Calculated properties

wurtzite aluminum nitride, carbon-on-nitrogen substitution adjacent to a nitrogen monovacancy, charge +3, Cs symmetry, atom: the defect's C, with 4 Al as neighbours
functional: PBEsol at r2SCAN's lattice
largest wavenumber from the one-atom partial Hessian (rest of the lattice frozen): 769 cm^-1

isolated Nb adatom on Rh(110)
functional: transition-state theory on PBEsol
remark: the same calculation in r2SCAN+rVV10 missed its lab check on barriers; the adatom is metastable, as it's lower once it enters or rearranges the surface
surface-diffusion hop rate per path, lowest-barrier direction, 25 °C: 1.3e+07 s⁻¹
surface-diffusion hop rate per path, lowest-barrier direction, 100 °C: 1.4e+08 s⁻¹
surface-diffusion hop rate per path, lowest-barrier direction, 250 °C: 2.1e+09 s⁻¹
surface-diffusion hop rate per path, lowest-barrier direction, 400 °C: 9.3e+09 s⁻¹

amorphous Ga-Zn oxide (Ga:Zn = 1:1), O atom (bonded to 2 Ga and 1 Zn; 3.18 Å from the defect) at an O vacancy (charge 0; the missing O was bonded to 1 Ga and 3 Zn; nearest metals Zn at 1.4 Å, Zn at 1.8 Å, Zn at 2.1 Å, Ga at 2.2 Å and Ga at 3.5 Å)
functional: r²SCAN
remark: not checked against measurements; a learned potential made the glass; with the core hole its sign may differ
initial-state oxygen 1s core-electron binding energy minus its mean value in the film without defects: -0.39 eV
initial-state chemical shift of the O 1s XPS binding energy from the same atom's defect-free value: 0.08 eV

gallium antimonide (GaSb) in F-43m, fully relaxed (001)[100] shear deformation
functional: PBEsol
τ_true at shear strain γ = 1.4%: 0.56 GPa
τ_true at shear strain γ = 3.5%: 1.38 GPa
τ_true at shear strain γ = 7%: 2.68 GPa
τ_true at shear strain γ = 10.5%: 3.92 GPa
τ_true at shear strain γ = 14%: 4.96 GPa
τ_true at shear strain γ = 17.5%: 5.58 GPa

reduced-density amorphous InGaZnO4 (ρ = 4.75 g cm⁻³), Zn atom (neighbours O at 1.85, 1.88 and 1.89 Å; nearest metal Zn at 2.73 Å; 2.55 Å from the defect) at an O vacancy with two H 3.0 Å away (charge +1; as H2; the missing O was bonded to 1 Ga and 2 Zn; the metals nearest to the vacant site are Ga at 1.8 Å, Zn at 2.6 Å, Zn at 2.8 Å, In at 3.1 Å and Ga at 3.7 Å)
functional: HSE06 on r2SCAN geometries
remark: not checked against measurements; a learned potential made the glass; the structure isn't a minimum in HSE06; the isotropic part lacks core polarization; this form is never the stable one in HSE06
a_iso(⁶⁷Zn): -0.3 MHz
zinc-67 principal hyperfine parameter A of smallest magnitude: -0.7 MHz
⁶⁷Zn hyperfine tensor eigenvalue of second-largest magnitude: 2.2 MHz
⁶⁷Zn HFC tensor principal value of greatest magnitude: -2.4 MHz

diamond (carbon), substitutional gold atom, charge -2, spin 1/2, about Cs symmetry, nucleus: C with 4 C at 1.52 to 1.55 Å, 2.32 Å from the atom with the most spin
functional: HSE06
principal ¹³C hyperfine coupling constant of smallest magnitude: 26.2 MHz
intermediate-magnitude principal value of the ¹³C hyperfine tensor: 26.4 MHz
A(¹³C) principal value (largest in magnitude): 34.2 MHz
part of the ¹³C hyperfine constant a_iso due to core-electron spin polarization: -2.22 MHz

hydroxylated wurtzite ZnO(0001), with 5.6 bridging OH per nm², reaction O-H* + Zn(acac)2 → O-Zn(acac)* + Hacac (first ligand exchange), 1.08 nm² cell
functional: r2SCAN+rVV10
remark: the polar slab has an unscreened field
Zn-O internuclear distance across the new bond in the optimized product structure: 1.88 angstrom

SiH3N(CH3)2* → SiH2N(CH3)2* + H* on Si/Ti-terminated Ti5Si3(0001)
functional: optB88-vdW//rev-vdW-DF2
remark: not checked against measurements; the program warned about an electronic state
surface reaction energy ΔE, each adsorbate in its own cell: -1.16 eV

a bilayer of GaSe-type GaInS2 (S-In-Ga-S from the bottom) on HfSe2 with its upper layer shifted 1/6 of the cell's long diagonal from AbC CaaC stacking, sites lettered from the bottom, anions in capitals, strained to a common lattice, AbC AbbA is at 1/3
functional: r2SCAN+rVV10
remark: not checked against measurements
energy relative to AbC AbbA stacking: 46.88 meV per unit cell
spacing of the atomic planes bounding the van der Waals gap: 3.456 angstrom
electrostatic potential jump from the vacuum below to the vacuum above: 411.2 mV

lithium fluoride (LiF) in Fm-3m, fully relaxed (111)[11-2] shear deformation
functional: r²SCAN
remark: past the first instability in r2SCAN
frequency of the softest non-translational phonon mode in a small supercell under 21% shear strain (negative values denote imaginary modes): -4.59 THz
frequency of the softest non-translational phonon mode in a small supercell under 35% shear strain (negative values denote imaginary modes): -8.30 THz

amorphous In-Zn-O with In:Zn = 2:1, Zn atom (neighbours O at 1.92, 1.94 and 2.02 Å; H at 1.62 Å; nearest metal Zn at 2.61 Å; 1.62 Å from the defect) at interstitial H (charge -1; as H on metal; nearest metals Zn at 1.6 Å, Zn at 1.7 Å, In at 2.9 Å, In at 3.3 Å and Zn at 3.6 Å)
functional: HSE06 ΔSCF on r2SCAN geometries
remark: not checked against measurements; a learned potential made the glass; usually not the lowest form at this charge; includes a lasting rearrangement of the glass; without the cell's charged background, about 0.2 eV higher per unit of positive charge
Zn 2p BE shift vs. mean Zn BE of the defect-free film: 0.33 eV

transfer of one chlorine atom from Si2Cl6* to the surface, leaving SiCl2SiCl3*, on NiSi(111) (Ni/Si-terminated, 6.9 preadsorbed CO/nm²), supercell area of 1.16 nm²
functional: harmonic transition-state theory on RPBE//rev-vdW-DF2
remark: the surface itself rearranges; the barrier may be too low, as DFT didn't follow the whole path; may be too fast, as any rise to the separated fragments isn't counted
common logarithm of the reaction probability per surface collision from the gas phase at 300 °C, layer blocking not included: -23.9

c-boron nitride, chromium interstitial defect, in the most stable geometry along its diffusion pathway
functional: HSE06
remark: not checked against measurements
P_min (q = +2, E_F at VBM), lowest principal value of the elastic dipole tensor P_ij (P > 0 for expansion): 23.3 eV
middle eigenvalue of the elastic dipole tensor, charge state +2, E_F at the valence band maximum (positive for lattice expansion): 36.8 eV
highest elastic dipole principal value for the defect with charge +2, Fermi level at the top of the valence band (expansion positive): 66.3 eV

the reaction Ru(CH2CHCHCH2)(PhEt)* + O* → Ru(PhEt)* + CH2CHCHCH2O* on Ru(10-11), PhEt: ethylbenzene
functional: r2SCAN+rVV10//rev-vdW-DF2
remark: this method puts whole depositions too far uphill; an adsorbate's ring lies on the surface, and has nearly left its metal
surface reaction energy ΔE, each adsorbate in its own cell: 0.78 eV

aqueous H2O2 oxidation, with HCl participating, of the Ge–Si bond in a cluster mimicking SiGe (Ge(SiH3)2(OH)-SiH3), extra explicit H2O: 3, etchant: 1 M and preassociated, oxidation: multistep
functional: B3LYP-D4/C-PCM
remark: this method missed its lab check; ωB97M-V's barriers for Ge and SiGe are far above those from measured etch rates
Gibbs free energy rise ΔG (25 °C, between the two barrier-defining points of ωB97M-V): 77.3 kJ mol⁻¹

amorphous Ga-Zn oxide (Ga:Zn = 5:1), O atom (bonded to 2 Ga and 1 Zn; 2.61 Å from the defect) at interstitial H (charge -1; as H on metal; nearest metals Ga at 1.5 Å, Zn at 2.1 Å, Ga at 2.5 Å, Ga at 2.8 Å and Ga at 2.9 Å)
functional: LAK on r2SCAN geometries
remark: such values missed their lab check; a learned potential made the glass; usually not the lowest form at this charge
C_Q (e²qQ/h) of ¹⁷O: 5.55 MHz

Sr-Zr co-doped wurtzite GaN with 12.5% Sr and 12.5% Zr on the cation sites, cell relaxed to zero stress, single Ga36Sr6Zr6N48 SQS, all units switched together via the layered hexagonal phase
functional: PBEsol
remark: not checked against measurements
ferroelectric switching barrier: 300.1 meV per formula unit
energy difference between the reversed and initial states at fixed dopant positions: -4.1 meV per formula unit
spontaneous polarisation along c, taken as half the switched charge: 117.7 μC/cm²

glassy In2O3, O atom (bonded to 5 In at 2.16 to 2.53 Å), defect-free, melt-quenched sample 5
functional: r²SCAN
remark: such values missed their lab check; a learned potential made the glass
C_Q (e²qQ/h) of ¹⁷O: -1.54 MHz
quadrupolar asymmetry: 0.88

RuAl in Pm-3m, H-O pair (interstitial H and interstitial O), CsCl type structure, 108-site supercell, 3.76 Å apart, sharing no host neighbours, H beside 2 Ru and 2 Al, O beside 2 Al and 2 Ru
functional: RPBE on rescaled r2SCAN geometries
remark: not checked against measurements
binding energy (positive for attraction): -0.073 eV

(10-10) slab in vacuum with 6 cation layers cleaved from bulk wurtzite ZnO (space group P6_3mc), 2×1 cell, bare, 1 Ga on Zn sites and 1 N on O sites per 34 Å² cell, dopants in the second cation layer
functional: one-shot HSE06 on r2SCAN+rVV10 orbitals and geometries
remark: not checked against measurements; the k-mesh can miss a band edge
depth of the valence band maximum below the vacuum level of the face near the dopants: 6.64 eV
far-side ionization potential (IP): 6.80 eV
depth of the conduction band minimum below the vacuum level of the face near the dopants: 4.35 eV
EA (far face): 4.52 eV
theoretical bandgap energy (counting any surface states): 2.28 eV

gallium phosphide (GaP) in F-43m, Ga-site As in the core of the 30° Ga-core Shockley partial, Burgers vector 1/6⟨112⟩, line along ⟨110⟩, glide plane (111), core structure: glide set, with its core atoms paired along the line, one defect per 15.4 Å of line
functional: dielectric-dependent r2SCAN hybrid on r2SCAN geometries
remark: the same calculation in r2SCAN missed its lab check in Si; includes the potential of a charged line, which depends on the cell
defect–dislocation interaction energy at E_F = E_g/2 above the VBM, attraction counted as positive, charge +2 at the core and +1 in bulk: 1.56 eV

α-cristobalite SiO2(101) with 4.9 single silanols per nm², band of the bend of OH bonded to Hf and Si (the lower in wavenumber of 2 such; one mode per cell) at the reacting site before the step Hf-O-H* + InMe3 → Hf-O-InMe2* + CH4 (earlier: HfCl4 binds at O-H and loses Cl as HCl, then H2O replaces the grafted group's Cl with OH, releasing HCl (three times)), 1.6 nm² cell
functional: r2SCAN+rVV10
remark: less sure, as it couples to atoms that were held
contribution of the assigned motion to the band: 63 %

La2Si2O7 with an amorphous structure, reaction La-O + H2 → La-H + H-O of one molecule with one La-O bond, reaction at one typical 2.53 Å bond, where the attacked La has 8 O ligands and the departing O binds 4 La at 93°, 103° and 111° to that bond
functional: r2SCAN on r2SCAN+rVV10 geometries
remark: barely checked against measurements; a learned potential made the glass; other bonds change too; probably about 0.2 eV too low, to judge by coupled cluster on molecules; the search is unsure in glasses with a metal; counted from a lower form of the glass
transition-state energy relative to the gas-phase molecule and pristine glass: 2.20 eV

dimer-reconstructed Si(100)-(2×1) surface with each dimer atom capped by one F, etch step (*Si)2(*SiF)SiF + Cl(g) → (*Si)2SiClF + *SiF• (Cl• breaking the Si-Si dimer bond), 1.18 nm² supercell
functional: HSE06-D3(BJ)//r2SCAN+rVV10
remark: not checked against measurements; without the halogen atom's spin-orbit coupling
reaction energy from the separated reactants to the product: -2.23 eV

aqueous-phase rupture of the Ge–Si linkage in Ge(OH)3-SiH3, a cluster mimicking SiGe, by HF2⁻ in the presence of NH4⁺, associative mechanism, 3 additional explicit waters, preformed etchant complex at 1 mol/L
functional: LC-ωPBE-D3(BJ)/SMD//B3LYP-D4
remark: this method missed its lab check; ωB97M-V's barriers for Ge and SiGe are far above those from measured etch rates
overall free-energy barrier ΔG‡ (25 °C, largest climb from the reactants or any earlier minimum): 175.9 kJ mol⁻¹
log10 of the reaction rate per bond in 1/s from the Eyring equation at 25 °C with the preassociated etchant complex at 1 M: -18.0

zircon-type ZrSiO4, fluorine-on-oxygen substitution adjacent to a lanthanum-on-zirconium substitution, charge +1, spin 1/2, about C1 symmetry, nucleus: La with 7 O at 2.25 to 2.46 Å and 1 F at 2.41 Å, part of the defect, 4.87 Å from the atom with the most spin
functional: PBEsol on HSE06 geometries
remark: the defect's images may have set the spin's place; the isotropic part lacks core polarization
¹³⁹La Fermi contact hyperfine coupling: 3.86 MHz
¹³⁹La dipolar hyperfine term A_dip (A∥ = A_iso + 2A_dip): 14.0 MHz

interstitial Ga near a-SiO2 on a-InGaZnO4, model 2, z = 2.3 Å into a-SiO2 (z = 0 at interface 2), nearest bonded atoms 5 O at q = +3 and 1 O at q = +1
functional: HSE06
remark: one site in one model; shallow levels aren't counted; its depth differs with its charge
stable charge state q for any E_F in the a-InGaZnO4 gap: 3 e

hydroxylated α-Al2O3(0001) (15.3 bridging OH/nm²), band of the O-H stretch of hydrogen-bonded OH bonded to two Al (the highest in wavenumber of 4 such; one mode per cell) at the reacting site after the step O-H* + (O)2HfCl2* → (O)3HfCl* + HCl (earlier: HfCl4 binds at O-H and loses Cl as HCl, then the grafted group loses Cl as HCl to another O-H), 1.4 nm² surface cell
functional: PBEsol
remark: the product may have lower forms
average length of the bonds undergoing the stretching vibration: 0.972 angstrom

beta-gallium oxide, carbon-on-oxygen substitution adjacent to a germanium-on-gallium substitution, charge 0, spin 1/2, on the Ga site with 4 O at a mean 1.84 Å and the O site with 3 Ga at a mean 1.87 Å, about C1 symmetry, nucleus: Ga with 1 C at 1.93 Å and 5 O at 1.97 to 2.20 Å, 1.93 Å from the atom with the most spin
functional: r2SCAN on HSE06 geometries
⁶⁹Ga nuclear quadrupole coupling eQV_zz/h: -51.9 MHz
local spin population from Voronoi analysis: -0.001 electrons

cubic BAs in F-43m, interstitial W, neutral
functional: PBEsol (partly with r2SCAN force constants) + T-matrix and Boltzmann transport
remark: the same calculation in r2SCAN missed its lab check; rough, as it's largely extrapolated to long waves; from a small supercell, whose images affect the defect strongly; the force constants are rough
lattice thermal conductivity at 300 K for a defect concentration of 1 × 10²¹ cm⁻³: 23.4 W/(m·K)

amorphous oxide with a metal composition of In:Ga:Zn = 3:2:1, O atom (bonded to 2 In and 1 Ga; to 3 In and 1 Ga without the defect; 2.89 Å from the defect) at interstitial H (charge +1; as a hydroxyl; nearest metals Ga at 2.4 Å, In at 2.5 Å, In at 2.8 Å, In at 2.9 Å and In at 3.0 Å)
functional: HSE06 on r2SCAN geometries
remark: such values missed their lab check; a learned potential made the glass
C_Q (e²qQ/h) of ¹⁷O: 4.72 MHz

LuAlSi in Cmcm
functional: RPBE
unit-cell parameter a: 3.9989 angstrom
lattice parameter b: 10.1195 angstrom
lattice parameter c: 5.6556 angstrom
experiment: a = 3.96, b = 10.049, c = 5.607 Å (295 K, powder X-ray diffraction, on the paper's own axes)